DFT results

Calculations on AlBNAs (P-6m2) with PET-MAD-S 1.6+D3(BJ) (machine-learned potential) yield a lowest ω_opt(Γ) (< 0 if imaginary) of 36.20 cm⁻¹.

Calculations on BiFeMn (P-62m) with PET-OMat-S (machine-learned potential) yield a lowest ω_opt(Γ) (< 0 if imaginary) of -53.87 cm⁻¹.

With DFT (r2SCAN), we obtain for hafnium germanate (P-4m2) a lowest ω_opt(Γ) (< 0 if imaginary) of -36.50 cm⁻¹.

Calculations on ordered W0.5Mo0.5S2 (P-6m2) (at 1.5 GPa) with SevenNet-0+D3(BJ) (machine-learned potential) yield a lowest ω_opt(Γ) (< 0 if imaginary) of 32.12 cm⁻¹.

With MACE-MPA-0 (machine-learned potential), we obtain for B2MgSi2 (Pnnm) a lowest ω_opt(Γ) (< 0 if imaginary) of 98.26 cm⁻¹.

Calculations on gallium vanadate (Cmmm) with DFT-PBE yield a lowest ω_opt(Γ) (< 0 if imaginary) of -387.8 cm⁻¹.

Calculations on B2NP (P-4m2) with DFT (r2SCAN) yield a lowest ω_opt(Γ) (< 0 if imaginary) of 427.2 cm⁻¹.

Calculations on Zr10AlGaSi6 (P-31m) with PET-MAD-S 1.6 (machine-learned potential) yield a lowest ω_opt(Γ) (< 0 if imaginary) of 108.3 cm⁻¹.

With PET-MAD-S 1.6 (machine-learned potential), we obtain for an isolated sheet of Al2BN3 (strained +1% along both in-plane axes) a lowest ω_opt(Γ) (< 0 if imaginary) of 179.3 cm⁻¹.

With DFT-PBEsol, we obtain for CoNiSi4 (P4/mmm) a lowest ω_opt(Γ) (< 0 if imaginary) of 183.9 cm⁻¹.

Calculations on lonsdaleite germanium (biaxial ε_∥ = +3.6%, (10-10) plane) with GFN1-xTB (tight binding) yield a lowest ω_opt(Γ) (< 0 if imaginary) of 53.76 cm⁻¹.

Calculations on ordered Ga0.25Al0.75As (Amm2) (biaxial ε_∥ = +1.2%, (100) plane) with DFT-PBEsol yield a lowest ω_opt(Γ) (< 0 if imaginary) of 63.69 cm⁻¹.

With DFT-PBEsol, we obtain for CsCdBr3 (P63/mmc) (+1% uniaxial strain along [0001]) a lowest ω_opt(Γ) (< 0 if imaginary) of 18.72 cm⁻¹, an average electronic part of the relative permittivity of 3.549, a directionally averaged long-wavelength refractive index of 1.884 and an optical birefringence (extraordinary minus ordinary) of 0.047. Measurements on unstrained CsCdBr3 (P63/mmc) find a refractive index of 1.76 (at 1000 nm, quoted in a review table).

Calculations on fluorite-type platinum dialuminide (biaxial ε_∥ = -1%, (001) plane) with DFT-PBEsol yield a lowest ω_opt(Γ) (< 0 if imaginary) of 244.4 cm⁻¹.

With GFN1-xTB (tight binding), we obtain for CGe3 (P3m1) a lowest ω_opt(Γ) (< 0 if imaginary) of 58.28 cm⁻¹.

Calculations on alpha-hafnium with PET-OMAD-S (machine-learned potential) yield a lowest ω_opt(Γ) (< 0 if imaginary) of 76.43 cm⁻¹.

Calculations on Ag5La (P6/mmm) with AM05 yield a lowest ω_opt(Γ) (< 0 if imaginary) of 20.66 cm⁻¹.

Calculations on ordered ZnSe0.5Te0.5 (R3m) with DFT (r2SCAN) yield a lowest ω_opt(Γ) (< 0 if imaginary) of 48.98 cm⁻¹.

With PET-OMAD-S (machine-learned potential), we obtain for InNPSc (P3m1) a lowest ω_opt(Γ) (< 0 if imaginary) of 87.21 cm⁻¹.

With DFT (LDA), we obtain for hcp cadmium a lowest ω_opt(Γ) (< 0 if imaginary) of 38.80 cm⁻¹.

With GFN1-xTB (tight binding), we obtain for ordered Si0.5Ge0.5 (P3m1) (-1.5% axial strain in the [1-100] direction) a lowest ω_opt(Γ) (< 0 if imaginary) of 49.66 cm⁻¹.

With DFT-PBEsol, we obtain for Al2AsSb (R3m) (-3% uniaxial strain along [0001]) a lowest ω_opt(Γ) (< 0 if imaginary) of 51.63 cm⁻¹.

Calculations on LaLiO7Sb2 (I-4m2) with MACE-MPA-0 (machine-learned potential) yield a lowest ω_opt(Γ) (< 0 if imaginary) of 94.30 cm⁻¹.

With GFN1-xTB (tight binding), we obtain for ZrSi5C6 (P3m1) a lowest ω_opt(Γ) (< 0 if imaginary) of 42.10 cm⁻¹.